We ran HSE06+D3 on ε-indium(II) selenide (under uniaxial strain of +1.6% in the [0001] direction) and found that its computed smallest direct gap is 1.334 eV. In the lab, unstrained InSe (P-6m2) shows a band gap of 1.31 eV (4 K, near-band-edge photoluminescence peak). We ran BEEF-vdW on CsLiGeF6 in P312 (+1.5% biaxial strain in the (0001) plane) and found that its computed smallest direct gap is 5.752 eV. When ZrOSe in P4/nmm, #129 is calculated with PET-OMAD-S (machine-learned potential) (remark: without LO-TO splitting), the ω_max(Γ) is 529 cm⁻¹. When Fe3Ge in Fm-3m is calculated with HISS, the computed bandgap is 0.00 eV. When Zr3Ti3SiAs2 in P-62m, #189 is calculated with rSCAN, the D(E) averaged from about 0.2 eV below to about 0.2 eV above EF is 0.376 states/eV per atom. We ran Stillinger-Weber (force field) on Cd2Hg3S3Se2 in Imm2, #44 and found that its bulk modulus is 60 GPa. We ran EV93 on Si2CN4 in Aea2, #41 (biaxially strained by +1% in the (001) plane) and found that its average high-frequency dielectric constant is 3.411 and its directionally averaged long-wavelength refractive index is 1.847. When HfNb2C2 in Immm, #71 is calculated with DFT (PBEsol), the heat of formation is -0.72 eV/atom. We ran PET-OMAD-S (machine-learned potential) on RuPdAlGa in Pmmm, #47 (remark: without LO-TO splitting) and found that its ω_max(Γ) is 301 cm⁻¹. We ran PET-MAD-S 1.6+D3(BJ) (machine-learned potential) on ScInGa2N4 in P2/m (+1% uniaxial strain along [001]) and found that its E_strained − E_unstrained is 1.093 meV per atom and its σ (uniaxial, tension positive) is 3.170 GPa. When AlB2-type chromium diboride (biaxially strained by +1.5% in the (11-20) plane) is calculated with vdW-DF2, the net magnetic moment μ is 0.57 μB per atom. When ordered Mg0.6Zn0.4O in R-3m, #166 (at 2 gigapascals) is calculated with DFT (r2SCAN), the atomic volume is 9.3 Å3/atom. We ran DFT (r2SCAN) on CsClI6 in R-3m and found that its lowest zone-centre optic mode frequency (negative when imaginary) is -67.18 cm⁻¹, its average high-frequency dielectric constant is 4.311 and its directionally averaged long-wavelength refractive index is 2.076. We ran hybrid DFT (HSE06) on Ba2H3Br in P-3m1 and found that its lowest zone-centre optic mode frequency (negative when imaginary) is 68.59 cm⁻¹. When LaAgSi in I41md (+2.4% biaxial strain in the (001) plane) is calculated with optB86b-vdW, the D(E) averaged from about 0.2 eV below to about 0.2 eV above EF is 0.809 states/eV per atom. We ran PET-OMAD-S (machine-learned potential) on Sr2Mg4BiSb3 in Amm2, #38 and found that its highest Gamma-point phonon wavenumber of the calculated cell is 297.4 cm⁻¹. When MgCdBe4Te6 in P3m1, #156 is calculated with DFT (PBEsol), the single-crystal elastic constant C13 is 28.53 GPa, the single-crystal elastic constant C33 is 111.0 GPa, the single-crystal elastic constant C44 is 19.61 GPa, the Poisson's ratio from the Hill-averaged bulk and shear moduli is 0.286, the longitudinal sound speed in the polycrystalline material is 4.051 km s⁻¹ and the transverse sound velocity vt of the polycrystalline aggregate is 2.217 km s⁻¹. We ran DFT (PBEsol) on KGaTe2 in I4/mcm and found that its computed bandgap is 0.55 eV. We ran PET-OMAD-S (machine-learned potential) on Sc2Se2Te in Immm, #71 (remark: without LO-TO splitting) and found that its ω_max(Γ) is 251 cm⁻¹. We ran PET-MAD-S 1.6 (machine-learned potential) on ScTiMo4 in F-43m, #216 and found that its bulk modulus is 165 GPa. When MgAg2Cu in I4/mmm, #139 (biaxially strained by +1.2% in the (110) plane) is calculated with hybrid DFT (HSE06) (remark: without LO-TO splitting), the ω_max(Γ) is 242 cm⁻¹. We ran hybrid DFT (HSE06) on ScTi2N3 in Immm, #71 (remark: doubtful: it includes the strain energy of another functional's geometry) and found that its heat of formation is -1.90 eV/atom. We ran HSE06+D3(BJ) on beryllium selenide in P-3m1, #164 and found that its computed smallest direct gap is 5.165 eV. Experiment gives BeSe (zincblende, F-43m) a smallest direct gap of 5.5 eV (direct gap at zone centre). When La2Y3Ta2O12 in C2/m, #12 is calculated with r2SCAN+D3(BJ)-ATM, the heat of formation is -3.61 eV/atom.